## CdSn2As2 (space group R-3m)
r2SCAN+rVV10 results
mean atomic volume: 24.2 Å³/atom

## inverse perovskite Pr3SnN
r2SCAN meta-GGA results
mean atomic volume: 25.8 Å³/atom

## PSBr (space group P21/c)
r2SCAN+rVV10 results
mean atomic volume: 26.1 Å³/atom

## NbPdGe (space group Pnma)
r2SCAN+rVV10 results
mean atomic volume: 15.7 Å³/atom

## Ta4NbGe3 (space group No. 140)
r2SCAN meta-GGA results
mean atomic volume: 16.6 Å³/atom

## Nb3ZnN (space group Cmcm)
r2SCAN meta-GGA results
mean atomic volume: 14.4 Å³/atom

## Bi2GeTe4 (space group R3m)
HSE06+D3 results
mean atomic volume: 31.1 Å³/atom
lab value: Bi2GeTe4 (R-3m): volume 29.61 Å³/atom (diffraction)

## Fe3Pd13 (space group No. 38)
r2SCAN meta-GGA results
mean atomic volume: 14.6 Å³/atom